Simulation summary

Cu<sub>4</sub>Ge<sub>4</sub>Ho<sub>3</sub> (Immm) by r2SCAN meta-GGA => atomic volume 17.2 Å³ per atom [experimental value: volume 17.33 Å³/atom (diffraction)]
Al<sub>2</sub>Cu<sub>2</sub>SeTe<sub>3</sub> (C2) by AMSET without the carriers' screening of phonons (r2SCAN's bands fitted to HSE06's, with spin-orbit coupling) => Fröhlich scattering fraction for holes in the impurity-free crystal at 600 K 95 %, AMSET p-type PF_best/PF_worst at 600 K and the optimal doping for the best axis 1.1, p-type PF_max (AMSET, best axis, 600 K) 21.8 μW/(cm K²), hole conductivity σ<sub>p</sub> from AMSET (10¹⁹ holes/cm³, 600 K) 57 S/cm, μ<sub>h</sub> (p = 10¹⁹ cm⁻³, 600 K, AMSET) 35 cm²/(V s)
N<sub>3</sub>ScY<sub>2</sub> (Immm) by HSE06 hybrid DFT => enthalpy of formation -1.84 eV per atom
AgGaTe2 (I-42d) by r2SCAN+rVV10 => atomic volume 30.1 Å³ per atom [experimental value: volume 29.51 Å³/atom (diffraction)]
CuRh<sub>2</sub>Th (P4/mmm) by r2SCAN meta-GGA => net magnetization 0.00 μ_B/atom
chalcopyrite N<sub>2</sub>NaP by r2SCANh, of the electrons alone, at long wavelengths => optical anisotropy Δn 0.014, index of refraction (n) 1.918
HfN<sub>4</sub>Y<sub>3</sub> (Cmmm) by r2SCAN meta-GGA => theoretical band gap 0.00 eV
D023 InPd<sub>3</sub> (116) surface by r2SCAN meta-GGA => workfunction 4.67 eV
LiN<sub>4</sub>Ti<sub>3</sub> (Cmmm) by r2SCAN+DMFT at 600 K with no U on the anions, paramagnetic => lowest DMFT plasmon energy E<sub>p</sub> (most conductive polarization or polarization average) 1.44 eV
HfRh<sub>2</sub> (Cmmm) by r2SCAN meta-GGA => bulk modulus 216 GPa
anti-Ruddlesden-Popper Sr4Sb2O (I4/mmm) by G0W0 from r2SCAN => onset of fast impact ionization (II) by conduction electrons in one-shot GW 5.32 eV, theoretical G0W0 band gap used for the impact ionization rates 2.05 eV, G0W0 onset of fast hole-initiated impact ionisation 8.0 eV, G0W0 electron lifetime at 15 eV above the CBM 0.40 fs
FeO<sub>6</sub>Sb<sub>2</sub> (112) surface (P4<sub>2</sub>/mnm) by r2SCAN meta-GGA => surface formation energy 0.92 J/m2